Computed values

formula & space group & case & method & remark & calculated min. direct gap [eV] & lab value \\
\hline
YLaGeI2 & #160 & - & PBE+D3(BJ) & - & 0.405 & - \\
β-Bi2O3(001) slab & - & 8.3 Å thick layer & r2SCAN+rVV10 & - & 2.124 & bulk Bi2O3 (β, tetragonal, P-421c): band gap 2.58 eV \\
Bi2O2Se(101) slab & #139 & 7.4 Å thick layer & optB88-vdW & - & 1.855 & - \\
YNbO4 & P2/c & (001) surface, 5.3 Å film & HSE06@PBE & - & 6.030 & bulk YNbO4 (C2/c): band gap 4.4 eV (transmittance) \\
ScZnAlO4 & R3m & - & DFT-HSE06 & - & 5.080 & - \\
2H β-GaSe & - & ultrathin sheet, 2 ML & DFT-HSE06 & - & 2.422 & bulk GaSe (P63/mmc): smallest direct gap 1.97 eV (powder, diffuse reflectance) \\
rock-salt LiH(110) slab & - & 9.9 Å thick layer & DFT-HSE06 & - & 3.946 & - \\
β-Ga2O3 & C2/m & - & DFT-PBE & - & 2.216 & smallest direct gap 4.9 eV (β, ARPES) \\
ordered Sn0.5Si0.5(100) slab & #51 & 4.2-Å-thick slab passivated with hydrogen & DFT-PBE & - & 1.919 & - \\
GaInSSe & #156 & - & PBE+D3 & - & 0.686 & - \\
MoSnO5 & #11 & ultrathin sheet, 2 ML & HSE06@PBE & - & 4.617 & - \\
ordered Mg0.5Zn0.5F2(100) slab & #65 & 6.7 Å thick layer & DFT-PBE & - & 4.455 & - \\
ordered Hg0.25Zn0.75S(010) slab & #8 & 3.9 Å thick layer & DFT-PBEsol & - & 2.551 & - \\
zinc-blende Si0.5Ge0.5(110) slab & #216 & 21.8-Å-thick slab passivated with hydrogen & DFT-PBE & - & 0.840 & - \\
hexagonal GeO2(0001) slab & - & 11.4 Å thick layer & RPBE & - & 4.024 & bulk GeO2 (hexagonal, quartz type, P3121): band gap 6.6 eV \\
AgLi2Sb(100) slab & #63 & 4.0 Å thick layer & HSE06@PBE & doubtful: the step to a band edge, which was taken from another method's bands, may not hold here & 0.670 & - \\
Mg2AsI(11-20) slab & #160 & 11.2 Å thick layer & PBE+D3 & - & 1.247 & - \\
Sc2CO(11-20) slab & #187 & 5.7 Å thick layer & DFT-PBE & - & 0.342 & - \\
GaLaBaO4(100) slab & #107 & 4.0 Å thick layer & PBE0@PBE & - & 4.749 & - \\
4H-SiC & P63mc & (10-10) surface, 8.0 Å film, hydrogen-capped & PBE0@PBE & - & 4.432 & bulk SiC (cubic, F-43m): smallest direct gap 6.0 eV (300 K) \\
Sb2Te3 & #62 & ultrathin sheet, 2 ML & HSE06@PBE & - & 0.974 & - \\
NiAs-type MgTe & - & - & DFT-PBEsol & - & 1.956 & MgTe (F-43m): band gap 3.5 eV (quoted in the Experimental column of Table 1) \\
rock-salt GaN & Fm-3m & (001) surface, 12.7 Å film & PBEsol+D3 & doubtful: the gap is so narrow that the bands may be crossed or inverted & 1.549 & bulk GaN (wurtzite, P63mc): band gap 3.44 eV (300 K) \\
ordered Ga0.5Al0.5N(11-20) slab & #156 & 4.8 Å thick layer & HSE06@PBE & - & 2.706 & - \\
ordered MoS0.5Se1.5 & #10 & ultrathin sheet, 1-layer & HSE06@PBE & - & 2.015 & - \\
orthorhombic SnCd2O4(010) slab & - & 9.9 Å thick layer & HSE06@PBE & - & 2.029 & - \\
orthorhombic SnS & #62 & ultrathin sheet, 1-layer & r2SCAN+rVV10 & - & 1.929 & bulk SnS (orthorhombic, Pnma): smallest direct gap 1.3 eV (approximate) \\
4H-SnS2 & - & - & DFT-HSE06 & - & 2.274 & SnS2 (CdI2 type, P-3m1): smallest direct gap 2.88 eV (single crystal, forbidden direct transitions, optical absorption) \\
rock-salt PbTe(001) slab & - & 12.9 Å thick layer & DFT-PBEsol & - & 0.981 & bulk PbTe (rocksalt, Fm-3m): smallest direct gap 0.32 eV (300 K) \\
ordered BiBr0.5I2.5 & #8 & ultrathin sheet, 2 ML & HSEsol & - & 3.083 & - \\
ordered InTe0.5Se0.5 & #160 & ultrathin sheet, 2 ML & HSE06@PBE & - & 1.371 & - \\
zinc-blende CdS(110) slab & - & 14.4 Å thick layer & HSE06@PBE & - & 2.335 & bulk CdS (sphalerite, F-43m): band gap 2.42 eV (298 K) \\